HfO2 [P42/nmc], -3.6% biaxial strain in the (001) plane
functional: DFT (r2SCAN)
remark: without LO-TO splitting
maximum zone-center phonon frequency (no LO-TO splitting): 766 cm^-1
measured: unstrained HfO2 (P21/c): highest zone-centre phonon = 773 cm⁻¹ (Raman scattering)

β-Ga2O3 [C2/m], -2.4% uniaxial strain along [100]
functional: DFT (r2SCAN)
remark: without LO-TO splitting
maximum zone-center phonon frequency (no LO-TO splitting): 763 cm^-1
measured: unstrained Ga2O3 (β, C2/m): highest zone-centre phonon = 763 cm⁻¹ (298 K, Ag(10), highest Raman-active mode)

CdZnTe2 [Pmn21]
functional: DFT (PBEsol)
remark: without LO-TO splitting
maximum zone-center phonon frequency (no LO-TO splitting): 178 cm^-1

ordered Sr0.5Ca0.5Sb2 [P-1], -0.5% biaxial strain in the (001) plane
functional: DFT (r2SCAN)
remark: without LO-TO splitting
maximum zone-center phonon frequency (no LO-TO splitting): 175 cm^-1

FeMn3Al4 [P4/mmm]
functional: DFT (r2SCAN)
remark: without LO-TO splitting
maximum zone-center phonon frequency (no LO-TO splitting): 355 cm^-1

CuIn2PSe2 [I-4m2]
functional: PET-OMat-S (machine-learned potential)
remark: without LO-TO splitting
maximum zone-center phonon frequency (no LO-TO splitting): 298 cm^-1

ordered W0.25Mo0.75SeTe [P3m1], +2.25% shear strain between [1-100] and [11-20]
functional: rVV10
remark: without LO-TO splitting
maximum zone-center phonon frequency (no LO-TO splitting): 317 cm^-1

Mo2Ni [I4/mcm]
functional: DFT (r2SCAN)
remark: without LO-TO splitting
maximum zone-center phonon frequency (no LO-TO splitting): 331 cm^-1

Zr3NiO [Cmcm], -1% biaxial strain in the (001) plane
functional: MACE-MPA-0 (machine-learned potential)
remark: without LO-TO splitting
maximum zone-center phonon frequency (no LO-TO splitting): 346 cm^-1

Rb2ZrCl6 [R-3], +3.6% biaxial strain in the (11-20) plane, other dimensions held
functional: HSE06+D3(BJ)
remark: doubtful: a control may not isolate what it is meant to, or may not be quite as described; without LO-TO splitting
maximum zone-center phonon frequency (no LO-TO splitting): 331 cm^-1

Ga3P2Sb [I-4m2]
functional: DFT (PBEsol)
remark: without LO-TO splitting
maximum zone-center phonon frequency (no LO-TO splitting): 344 cm^-1
measured: Ga3P2Sb (alloy, F-43m): highest zone-centre phonon = 335 cm⁻¹ (film, Raman scattering)

D022 TaAl3, +1.5% shear strain between [100] and [001]
functional: PET-OMAD-S (machine-learned potential)
remark: without LO-TO splitting
maximum zone-center phonon frequency (no LO-TO splitting): 342 cm^-1

AgCuHgSnTe4 [I-4], at 4 GPa
functional: DFT (r2SCAN)
remark: without LO-TO splitting
maximum zone-center phonon frequency (no LO-TO splitting): 202 cm^-1

D022 NbPd3, +3.6% shear strain between [110] and [001]
functional: DFT (PBEsol)
remark: without LO-TO splitting
maximum zone-center phonon frequency (no LO-TO splitting): 212 cm^-1

ordered In0.8Al0.2Sb0.6P0.4 [Cm], +0.5% biaxial strain in the (001) plane
functional: DFT (PBEsol)
remark: without LO-TO splitting
maximum zone-center phonon frequency (no LO-TO splitting): 400 cm^-1

Sn2S5 [C2/m]
functional: PET-MAD-S 1.6 (machine-learned potential)
remark: without LO-TO splitting
maximum zone-center phonon frequency (no LO-TO splitting): 457 cm^-1